Computed values

Na₂LiTlI₄ (space group No. 65), +1% biaxial strain in the (010) plane
functional: LDA
volume: 31.5 Å³/atom

YNi₃Cu₂ (space group No. 191)
functional: SevenNet-l3i5 (machine-learned potential)
lowest optical phonon at the zone centre (negative if imaginary): 60.64 cm⁻¹

AgPdIn₂Bi₂ (space group No. 22)
functional: HSE06
density of states within about 0.2 eV of the Fermi level: 0.392 states/eV per atom

GeSiC₂ (space group No. 160), +2.4% shear strain between [1-100] and [0001]
functional: GFN1-xTB (tight binding)
energy relative to the unstrained cell: 1.894 meV/atom
shear stress: 2.054 GPa

NbV₃W₂ (space group No. 156)
functional: LDA
density of states within about 0.4 eV of the Fermi level: 1.162 states/eV per atom

La2AlCd (space group P4/mmm)
functional: HSE06
elastic Debye temperature: 230.1 K

CdZnIn₄O₈ (space group No. 216)
functional: r2SCAN
calculated band gap: 1.71 eV

FrCsAgAlCl6 (space group F-43m)
functional: PBEsol+SOC
electron effective mass: 0.30 m_e

germanium monoselenide (space group No. 166)
functional: mBJ
calculated band gap: 0.24 eV
measured: GeSe (Pnma): band gap 1.13 eV (single crystal, room-temperature absorption)

CuZn₂AlS₄ (space group No. 121)
functional: PBEsol
remark: without LO-TO splitting
highest zone-center phonon: 430 cm-1

Sc2FeRuIn2 (space group Amm2), +2.4% uniaxial strain along [100]
functional: SOGGA
remark: without LO-TO splitting
highest zone-center phonon: 284 cm-1

MgPd₂In₃ (space group No. 191)
functional: r2SCAN+SOC
calculated band gap: 0.00 eV

Ba₂SbBr (space group No. 123)
functional: AM05
elastic constant C33: 94.87 GPa
elastic constant C44: 8.75 GPa
Poisson's ratio (Hill average): 0.260
longitudinal speed of sound in a polycrystal: 3.203 km/s
transverse speed of sound in a polycrystal: 1.823 km/s
elastic Debye temperature: 175.5 K

VFeSb (space group No. 194), +3% uniaxial strain along [1-100]
functional: HISS
calculated band gap: 0.00 eV

HfRuRhGa (space group No. 216), +4.5% biaxial strain in the (001) plane, other dimensions held
functional: HSE06
calculated band gap: 0.00 eV

FeNiCu2 (space group I-4m2)
functional: MACE-MPA-0 (machine-learned potential)
elastic constant C44: 107.0 GPa
Poisson's ratio (Hill average): 0.316
longitudinal speed of sound in a polycrystal: 5.555 km/s
transverse speed of sound in a polycrystal: 2.881 km/s
elastic Debye temperature: 422.4 K

Co₂MnFe (space group No. 123)
functional: r2SCAN+rVV10
density of states within about 0.4 eV of the Fermi level: 0.499 states/eV per atom
spin polarisation near the Fermi level: 26.49 %
largest spin moment on one atom: 3.155 μB

HfNbN2 (space group Pmma)
functional: PBEsol
density of states within about 0.2 eV of the Fermi level: 0.430 states/eV per atom
shear modulus (Hill average): 169.2 GPa
Young's modulus (Hill average): 428.4 GPa
Poisson's ratio (Hill average): 0.266
longitudinal speed of sound in a polycrystal: 6.826 km/s
transverse speed of sound in a polycrystal: 3.855 km/s

Zr₄N (space group No. 65)
functional: TPSS
formation energy: -0.75 eV/atom

YAgTe2 (space group P2/m)
functional: AM05
formation energy: -0.89 eV/atom

YIn₂AlN₄ (space group No. 65)
functional: PBEsol
lowest optical phonon at the zone centre (negative if imaginary): 94.61 cm⁻¹

ScInAuAl (space group No. 47)
functional: LDA
calculated band gap: 0.00 eV

VAg (space group No. 129), at 16 GPa
functional: CHGNet 0.3.0 (machine-learned potential)
remark: doubtful: it relaxed to a cell whose proportions differ from the given one's by over 8%
lowest optical phonon at the zone centre (negative if imaginary): 95.67 cm⁻¹

CsKZn₂P₂ (space group No. 164)
functional: PET-OMat-S (machine-learned potential)
elastic constant C44: 12.95 GPa
Poisson's ratio (Hill average): 0.232
longitudinal speed of sound in a polycrystal: 4.198 km/s
transverse speed of sound in a polycrystal: 2.481 km/s
elastic Debye temperature: 272.6 K